Calculated properties

GGA-PBEsol gives orthorhombic Ni$_2$Fe$_3$ (Fmmm) ((001)-plane biaxial strain: -0.5%) a cell volume per atom of 10.8 Å³/atom.
SevenNet-l3i5 (machine-learned potential) predicts that triclinic NaH$_2$P$_3$O$_9$ (P$\bar{1}$) has a G$_{VRH}$ of 23.55 GPa, a VRH Young's modulus of 55.03 GPa, a Voigt-Reuss-Hill Poisson ratio ν$_{VRH}$ of 0.168, a speed of sound (longitudinal, polycrystalline) of 4.786 km/s, a polycrystalline transverse sound velocity of 3.023 km/s and a Debye temperature derived from elastic moduli of 442.0 K.
PET-OMat-S+D3(BJ) (machine-learned potential) predicts that monoclinic ZnHg$_2$Te$_3$ (C2) has an E$_{form}$ of -0.16 eV per atom.
GGA-PBE predicts that orthorhombic NiPtFe$_2$ (Cmmm) (uniaxially strained by -2% along [001]) has a lattice parameter a of 5.202 Å, a b-axis length of 7.488 Å, a cell length c of 2.594 Å, a density ρ of 12.01 g/cm^3, an average nearest-neighbor distance of 2.594 Å and a shortest Ni–neighbor distance in the first coordination shell of 2.594 Å.
GGA-PBEsol gives anti-Ruddlesden–Popper Ca$_4$As$_2$O (uniaxially strained by +1% along [001]) a lattice parameter a of 4.500 Å, a cell length c of 15.43 Å, a density ρ of 3.466 g/cm^3, an average nearest-neighbor distance of 2.564 Å, a shortest O–neighbor distance in the first coordination shell of 2.250 Å and a first-shell O bond distance (max.) of 2.250 Å. Experimentally, unstrained Ca4As2O (I4/mmm) has a = 4.537 Å.
GGA-PBE predicts that rutile SnO2 (P42/mnm) (+1.6% biaxial strain in the (001) plane) has a cell volume per atom of 12.9 Å³/atom. Measurements on unstrained SnO2 (P42/mnm) find a volume of 11.91 Å³/atom (diffraction).
SevenNet-l3i5+D3(BJ) (machine-learned potential) gives trigonal ZnMgO$_2$ (P3m1) an E$_{form}$ of -2.08 eV per atom.
r2SCAN+D4 predicts that tetradymite-type Sb$_2$SeTe$_2$ (uniaxially strained by +3% along [11$\bar{2}$0]) has a cell volume per atom of 31.4 Å³/atom. Experimentally, unstrained Sb2SeTe2 (R-3m) has a volume of 30.32 Å³/atom (302 K, diffraction).
GGA-PBE gives LaAg2 (Imma) (on the lattice of LaZn2) a theoretical band gap of 0.00 eV.
GGA-PBEsol gives cubic SnSTe (F$\bar{4}$3m) (in the MoSTe lattice) (remark: doubtful) a DOS near E$_F$ (about ±0.4 eV) of 0.328 states/eV per atom.
PET-MAD-S 1.6 (machine-learned potential) predicts that orthorhombic B$_4$Al$_2$P$_5$As (Pmm2) has a Debye temperature derived from elastic moduli of 723.5 K.
GGA-PBE gives tetragonal Al$_4$Ni$_3$Pt (P4/mmm) (uniaxially strained by -4.5% along [110], zero transverse strain) a DOS near E$_F$ (about ±0.2 eV) of 0.408 states/eV per atom.
GGA-PBEsol predicts that a 2D sheet of NiHgCl$_4$ has a conduction band minimum below the vacuum level of 5.57 eV.
r2SCAN+rVV10 predicts that monoclinic Mo$_2$W$_2$Te$_5$SSe$_2$ (Cm) ((100)-plane biaxial strain: -1.2%) (remark: doubtful) has a CBM effective mass of 0.50 m_0.
TPSS predicts that Mn2SeTe (P-6m2) has a maximum spin magnetic moment on a single atom of 4.095 Bohr magnetons.
DFT-LDA predicts that monoclinic manganese(II) chloride (C2/m) ((001)-plane biaxial strain: -1%) has a CBM effective mass of 1.78 m_0.
PET-OMat-S (machine-learned potential) gives orthorhombic VW$_2$N$_3$ (Pmn2$_1$) a G$_{VRH}$ of 182.4 GPa and a VRH Young's modulus of 467.3 GPa.
GGA-PBE gives δ-TiH2 (Fm-3m) (remark: doubtful: the cell is unstable against strain in DFT) a c$_{11}$ of 121.8 GPa, a c$_{12}$ of 153.9 GPa and a c$_{44}$ of -14.96 GPa.
r2SCAN meta-GGA predicts that Sb2Ni2Al2O9 (Pbam) has a net magnetic moment μ of 0.22 μ_B/atom.
GGA-PBE gives zinc-blende GaAs (F-43m) an E$_{form}$ of -0.35 eV per atom. Experiment gives it a formation enthalpy of -74 kJ/mol (zincblende).
PET-OMat-S (machine-learned potential) predicts that rhombohedral germanium dioxide (R32) has a bulk modulus B$_0$ of 43 GPa. Experiment gives GeO2 (rutile, P42/mnm) a bulk modulus of 258 GPa (K' fixed at 7).
PET-OMat-S (machine-learned potential) predicts that orthorhombic Al$_5$Cu (Pmmn) (at 3 GPa) has a cell volume per atom of 15.1 Å³/atom.
GGA-PBEsol gives monoclinic GeSi$_5$ (C2/m) (uniaxially strained by +1% along [010]) a theoretical minimum direct energy gap of 0.582 eV.
GGA-PBEsol gives RbLiAu2 (P4/mmm) a cell volume per atom of 21.7 Å³/atom.
vdW-DF2 predicts that Cu2Sb (P4/nmm) (-0.5% uniaxial strain along [110]) has a theoretical band gap of 0.00 eV. In experiments on unstrained Cu2Sb (P4/nmm), the band gap is 0 eV (a metal, no gap).
GGA-PBE gives hexagonal Pd$_3$Co$_5$ (P$\bar{6}$m2) (uniaxially strained by +1% along [0001], zero transverse strain) a net magnetic moment μ of 1.19 μ_B/atom.
r2SCAN meta-GGA predicts that rhombohedral CdMgSe$_2$ (R3m) has a cell volume per atom of 27.5 Å³/atom.
GGA-PBE gives orthorhombic GeHfO$_3$ (Amm2) a first-shell O bond distance (max.) of 2.075 Å.
CHGNet 0.3.0+D3(BJ) (machine-learned potential) gives trigonal MoW$_3$S$_2$Se$_6$ (P3m1) ((0001)-plane biaxial strain: +1.6%) a strain energy per atom of 7.903 meV per atom and an average in-plane normal stress (+ tensile, − compressive) of 3.634 GPa.
RPBE predicts that tetragonal lithium iron phosphate (I$\bar{4}$) has a maximum spin magnetic moment on a single atom of 3.381 Bohr magnetons. Experiment gives LiFePO4 (olivine, Pnma) an ordered moment of 3.8 μB (for Fe, neutron diffraction).
WC gives rhombohedral nickel oxide (R$\bar{3}$m) a bulk modulus B$_0$ of 217 GPa. In experiments on it, the bulk modulus is 203 GPa (powder, synchrotron x-ray diffraction to 8 GPa).
GGA-PBE predicts that a 2D sheet of SnSb$_2$S$_2$Te$_2$ has a frequency of the lowest Γ-point optical mode (negative values denote imaginary frequencies) of 26.09 1/cm.